Simulation summary

PBEsol predicts that a freestanding sheet of ZrVSe₂Te₂ has a net magnetization of 0.2 μ_B/atom.
r2SCAN predicts that a freestanding sheet of MnPO₃ (remark: not the ground state) has a VBM depth below vacuum of 7.0 eV.
PBE predicts that orthorhombic Cu₂NiO₄ (space group Imma, #74) (-1% biaxial strain in the (001) plane) has a longest center-to-vertex distance in the O coordination polyhedron of 1.984 Å and a perpendicular strain ε⊥ along the (001) normal of 1.431 %.
PBE predicts that orthorhombic In₂AlN₃ (space group Imm2, #44) (-3.6% uniaxial strain along [001]) (remark: without LO-TO splitting) has an ω_max(Γ) of 660 1/cm.
revPBE+D3(BJ)-ATM predicts that trigonal ScInN₂ (space group P3m1, #156) has a lowest optical-branch frequency at the BZ center (negative for an imaginary mode) of 117.9 1/cm and a direction-averaged optical dielectric constant of 6.797.
PBE predicts that monoclinic HfO₂ (space group P2₁/c, #14) has an atomic volume of 12 Å³ per atom. In the lab, it shows a volume of 11.53 Å³/atom (diffraction).
r2SCAN gives SnSiO4 (space group I41md) a direction-averaged hole mass mh (harmonic mean) of 1.457 mₑ.
PBE predicts that tetragonal PVO₃ (space group P4mm, #99) (at 5 GPa) has a density of states N(E) averaged over approximately EF ± 0.2 eV of 0.385 states/eV per atom, a DOS spin polarization near EF of 52.87 % and a largest local spin magnetic moment μ_spin of 1.147 Bohr magnetons.
PBE predicts that rhombohedral Ga₅P₂As₃ (space group R3m, #160) has a direction-averaged hole mass mh (harmonic mean) of 0.102 mₑ.
rev-vdW-DF2 predicts that cubic CsKSnCl₆ (space group F4̄3m, #216) (-2.4% uniaxial strain along [001]) has an atomic volume of 29 Å³ per atom.
rev-vdW-DF2 predicts that trigonal Ge₃Sn₂C₃ (space group P3m1, #156) has a lattice parameter a of 3.003 Å, a cell length c of 16.79 Å, a ρ_calc of 6.222 g/cm3, an average nearest-neighbor distance of 2.064 Å, a minimum distance from Sn to its nearest neighbors of 2.218 Å and a longest center-to-vertex distance in the Sn coordination polyhedron of 3.003 Å.
MACE-MPA-0+D3(BJ) (machine-learned potential) predicts that rhombohedral InGa₂AlO₆ (space group R3, #146) (R3 order with 23% unlike pairs) has a formation energy per atom of -2.3 eV/atom.
PBEsol predicts that a freestanding sheet of Mn₂P₂S₃Te₃ (remark: doubtful) has a workfunction of 4.8 eV.
PBE gives tetragonal PtSi₄ (space group P4/nbm, #125) (-4.5% uniaxial strain along [100], other dimensions held) a longitudinal stress in uniaxial tension (+) or compression (−) of -9.501 GPa.
WC gives cubic CoMn₂O₄ (space group Fd3̄m, #227) (remark: not the ground state) a density of states N(E) averaged over approximately EF ± 0.4 eV of 0.621 states/eV per atom, a DOS spin polarization near EF of -95.68 % and a largest local spin magnetic moment μ_spin of 2.182 Bohr magnetons.
PBE gives orthorhombic Ni₃Zn₃GaSb (space group Amm2, #38) a density of states N(E) averaged over approximately EF ± 0.2 eV of 0.414 states/eV per atom.
PBEsol predicts that tetragonal Ga₃P₂As (space group P4̄m2, #115) has a theoretical band gap of 1.3 eV.
GFN1-xTB (tight binding) gives monoclinic Ga₂PAs (space group Cm, #8) (-3% biaxial strain in the (100) plane, other dimensions held) a ΔE vs. the undeformed cell of 21.11 meV/atom and a mean in-plane stress σ∥ (positive = tensile) of -5.232 GPa.
MACE-MPA-0 (machine-learned potential) predicts that tetragonal Sr₂ZrNbO₆ (space group I4/m, #87) has a lowest optical-branch frequency at the BZ center (negative for an imaginary mode) of -72.79 1/cm.
r2SCAN+D3(BJ) gives monoclinic Mo₄SSeTe₆ (space group Pm, #6) (+1% uniaxial strain along [010]) an atomic volume of 24 Å³ per atom.
PBE predicts that Y2ScInN4 (space group R3m) (-1.2% biaxial strain in the (0001) plane) has a conduction-band effective mass of 0.37 mₑ.
HSE06@PBE gives hexagonal SrIn₂P₂ (space group P6₃/mmc, #194) (+1.5% uniaxial strain along [0001]) a theoretical direct band gap of 1.092 eV.
r2SCAN gives rhombohedral Pb₇S₄Se₃ (space group R3̄m, #166) (R-3m order with 29% unlike pairs) (remark: doubtful: it includes the strain energy of another functional's geometry) a formation energy per atom of -0.7 eV/atom.
rev-vdW-DF2 gives TaTiN2 (space group P-6) a density of states N(E) averaged over approximately EF ± 0.4 eV of 0.364 states/eV per atom.